Computed values

With DFT-r2SCAN, we obtain for Sr<sub>11</sub>TlTe<sub>12</sub>O<sub>48</sub> (P2) a formation enthalpy of -1.90 eV per atom. With DFT-HSE06, we obtain for Zn<sub>4</sub>Sr<sub>3</sub>As<sub>2</sub>O<sub>4</sub> (I4/mmm) a formation enthalpy of -1.58 eV per atom. Calculations on Rb<sub>3</sub>S<sub>2</sub>H<sub>3</sub>Se (P2<sub>1</sub>/c) with r2SCAN+rVV10 yield a formation enthalpy of -0.88 eV per atom. Calculations on Sc<sub>2</sub>AgNaO<sub>4</sub> (P6<sub>3</sub>/mmc) with r2SCAN+rVV10 yield a formation enthalpy of -2.86 eV per atom. With DFT-r2SCAN, we obtain for CsRhGeSe2S2 (R3) a formation enthalpy of -0.75 eV per atom. Calculations on TaGaIn<sub>3</sub>Ni<sub>8</sub>Te<sub>8</sub> (P6<sub>3</sub>/mmc) with r2SCAN+rVV10 yield a formation enthalpy of -0.25 eV per atom. With r2SCAN+rVV10, we obtain for RhO2 (Pnma) a formation enthalpy of -0.91 eV per atom. Experiment gives RhO2 (P42/mnm) a formation enthalpy of -245 kJ/mol, or -0.846 eV per atom (extrapolated from measurements at 850 to 1,050 K, at 298 K, from a solid-state electrochemical cell's emf). With DFT-r2SCAN, we obtain for Al<sub>2</sub>RuFe (Fm-3m) a formation enthalpy of -0.47 eV per atom. With DFT-r2SCAN, we obtain for Sr12GeAs3N4 (Im-3) a formation enthalpy of -0.98 eV per atom. With r2SCAN+rVV10, we obtain for SbBF<sub>8</sub> (Cmcm) a formation enthalpy of -2.63 eV per atom. With DFT-r2SCAN, we obtain for HfIrCuSn (F-43m) a formation enthalpy of -0.49 eV per atom. With DFT-r2SCAN, we obtain for Zr<sub>6</sub>CaC<sub>2</sub> (P-3m1) a formation enthalpy of -0.40 eV per atom. Calculations on bismuth sesquioxide (Bi<sub>2</sub>O<sub>3</sub>) (P2<sub>1</sub>2<sub>1</sub>2) with DFT-r2SCAN yield a formation enthalpy of -1.25 eV per atom. When Bi2O3 (P21/c) is measured, the formation enthalpy is -571 kJ/mol (298 K). With DFT-r2SCAN, we obtain for Ag<sub>5</sub>Cu<sub>2</sub>Pt (P4/mmm) a formation enthalpy of 0.04 eV per atom. With r2SCANh, we obtain for Mg<sub>23</sub>GeN<sub>16</sub> (P1) a formation enthalpy of -0.83 eV per atom. With DFT-PBEsol, we obtain for InPt<sub>2</sub>Sc<sub>2</sub> (P4<sub>2</sub>/mnm) a formation enthalpy of -1.05 eV per atom. Calculations on AlTc<sub>16</sub>Mo<sub>8</sub>Si<sub>7</sub>H (Cm) (NSP calculation) with DFT-r2SCAN yield a formation enthalpy of -0.28 eV per atom. With DFT-HSE06, we obtain for ordered Ga<sub>0.5</sub>Al<sub>0.5</sub>P (Pmc2<sub>1</sub>) a formation enthalpy of -0.62 eV per atom. With DFT-r2SCAN, we obtain for Ta<sub>5</sub>Sb<sub>4</sub> (I4/m) a formation enthalpy of -0.21 eV per atom. With r2SCAN+U, we obtain for CuVO3 (C2/c) a formation enthalpy of -1.80 eV per atom. Calculations on ordered W<sub>0.5</sub>Mo<sub>0.5</sub>O<sub>3</sub> (Pmn2<sub>1</sub>) with r2SCAN+D4 yield a formation enthalpy of -2.17 eV per atom. Calculations on HfSnS3 (Pnma) with r2SCAN+rVV10 yield a formation enthalpy of -1.22 eV per atom. Calculations on calcium chromate(VI) (CaCrO<sub>4</sub>) (I4<sub>1</sub>/amd) with r2SCAN+U yield a formation enthalpy of -2.46 eV per atom. Experiment gives CaCrO4 (I41/amd) a formation enthalpy of -1379 kJ/mol (tetragonal). With r2SCAN+rVV10, we obtain for HgCd2F6 (P-6) a formation enthalpy of -2.23 eV per atom.